Simulation summary

* B2Cu2S5Zn (No. 4), spin-restricted: r2SCAN mean atomic volume 15.7 Å³/atom
* FeMnTa2 (No. 123): r2SCAN mean atomic volume 14.2 Å³/atom
* CuMnNaSe2 (No. 129): r2SCAN largest atomic magnetic moment 3.94 μB, magnetization 0.00 T, absolute spin polarisation at the Fermi level 0.0 %, magnetic energy difference ΔE = E_other − EFM (lowest-energy other order) -375 meV per magnetic atom
* AlSb: r2SCAN+rVV10 net spin moment 0.00 μB per atom
* BNi2 (No. 140), spin-restricted: r2SCAN heat of formation -0.29 eV per atom [measured: BNi2 (tetragonal, I4/mcm): formation enthalpy = -63.8 kJ/mol (298 K)]
* TiNiCu (I4mm): r2SCAN calculated density 7.46 g/cc, formation energy ΔEcp relative to the most competing phases -23 meV/atom, E_coh per atom 4.72 eV per atom, N(EF) 0.43 per eV per atom
* Cl6CoNb (No. 146): r2SCAN+U+rVV10 calculated density 3.20 g/cc, formation energy ΔEcp relative to the most competing phases 46 meV/atom
* BSi2V6 (No. 189): r2SCAN mean atomic volume 12.3 Å³/atom
* CaMg2N2 (No. 164): r2SCAN modulus of rigidity 82 GPa, elastic modulus (E) 198 GPa
* KGeTaS5 (P-1): r2SCAN+rVV10 net spin moment 0.00 μB per atom
* FeAl3O6 (R32): r2SCAN+U modulus of rigidity 139.3 GPa, elastic modulus (E) 351 GPa
* KNaPtS2 (Cmc21): r2SCAN+rVV10 mean atomic volume 21.9 Å³/atom
* Al3CuNi2Sc3 (No. 189): r2SCAN calculated density 4.59 g/cc, formation energy ΔEcp relative to the most competing phases 8 meV/atom, E_coh per atom 4.59 eV per atom, N(EF) 0.58 per eV per atom
* Ba7PdZn (C2/m): r2SCAN net spin moment 0.15 μB per atom
* LuSiZn (No. 119): r2SCAN mean atomic volume 18.5 Å³/atom
* B2GdRu3 (No. 191): r2SCAN incompressibility 230 GPa
* Rb2NiPdF6 (P63/mmc): r2SCAN+U largest atomic magnetic moment 1.71 μB, magnetization 0.00 T, magnetic energy difference ΔE = E_other − EFM (lowest-energy other order) -278 meV per magnetic atom
* HoTl (No. 123): PBE calculated density 11.38 g/cc, formation energy ΔEcp relative to the most competing phases -17 meV/atom, N(EF) 0.81 per eV per atom
* Ag2Cl3K5Se2 (No. 139): r2SCAN, harmonic minimum optical phonon frequency at q = 0 (r2SCAN, imaginary given as negative) 25 1/cm, r2SCAN maximum zone-center phonon frequency without the nonanalytic correction 193 1/cm, minimum r2SCAN phonon frequency at cell-doubling zone-boundary points (negative if imaginary) 11 1/cm, max. imag. phonon freq. (r2SCAN, listed as negative, 0 if none) 0 1/cm, maximum phonon frequency (r2SCAN) 211 1/cm, first moment of the normalized r2SCAN phonon density of states 106 1/cm
* BiBr3 (No. 36): r2SCAN+D4 mean atomic volume 32.5 Å³/atom [measured: BiBr3 (C2/m): volume = 36.37 Å³/atom (diffraction)]
* Al2LaTh (No. 119): r2SCAN calculated density 6.26 g/cc, E_coh per atom 4.64 eV per atom, N(EF) 0.703 per eV per atom
* SrCdSn (P-62m): PBE heat of formation -0.52 eV per atom
* Li7S13Sc3Zn5 (No. 156): r2SCAN heat of formation -1.50 eV per atom
* SrAlSn (P-6m2): r2SCAN heat of formation -0.51 eV per atom
* AlMn3 (No. 225): r2SCAN incompressibility 91 GPa
* As4Rh2Ru4Sr (No. 38): PBE calculated density 9.44 g/cc, formation energy ΔEcp relative to the most competing phases 30 meV/atom, E_coh per atom 5.17 eV per atom, N(EF) 0.56 per eV per atom
* B4Mn3Pd (No. 6): r2SCAN heat of formation -0.28 eV per atom
* Pb2IF3 (P-3m1): PBE calculated density 7.72 g/cc, formation energy ΔEcp relative to the most competing phases 74 meV/atom, E_coh per atom 3.65 eV per atom
* B6O (No. 166): HSE06 computed minimum direct band gap 2.81 eV
* CaCuH3 (No. 221): r2SCAN net spin moment 0.00 μB per atom
* CaN2Zr (No. 141): PBE mean atomic volume 13.3 Å³/atom
* O3SSn (No. 148): r2SCANh heat of formation -1.20 eV per atom